DFT results

r2SCAN+D3(BJ) gives BiInSb2S6 in R3m a frequency of the lowest Γ-point optical mode (negative values denote imaginary frequencies) of 18.42 cm-1.
mBJ gives the zirconium titanium platinum silicide ZrTi<sub>2</sub>Pt<sub>3</sub>Si<sub>3</sub> in P3m1, No. 156 (-2% isotropic strain within the (0001) plane) a calculated lowest direct band-gap energy E<sub>dir</sub> of 1.554 eV.
DFT-HSE06 gives the zinc gallium indium oxide Zn<sub>2</sub>Ga<sub>3</sub>InO<sub>8</sub> in R-3m, No. 166 a calculated bandgap of 3.80 eV.
DFT-PBEsol gives NbWSi<sub>2</sub>C<sub>4</sub> in P3m1, No. 156 a frequency of the lowest Γ-point optical mode (negative values denote imaginary frequencies) of 79.58 cm-1.
optPBE-vdW gives Ba4LiZn in P4/mmm a volume of 45.4 A^3/atom.
HSE12s+SOC predicts that ordered PbGe<sub>1.5</sub>Si<sub>1.5</sub> in Pm, No. 6 has a density of states within about 0.4 eV of the Fermi energy of 0.052 states/eV per atom.
rVV10 gives CuC2N2S2 in P-1 (remark: not the ground state) a maximum site-projected spin moment of 0.449 μB. Experimentally, it has an ordered moment of 0.3 μB (triclinic chain structure, for Cu, 1.4 K, powder neutron diffraction).
rVV10 predicts that Sb<sub>4</sub>S<sub>5</sub> in P2<sub>1</sub>, No. 4 (under an applied pressure of 3 GPa) has a calculated lowest direct band-gap energy E<sub>dir</sub> of 0.851 eV.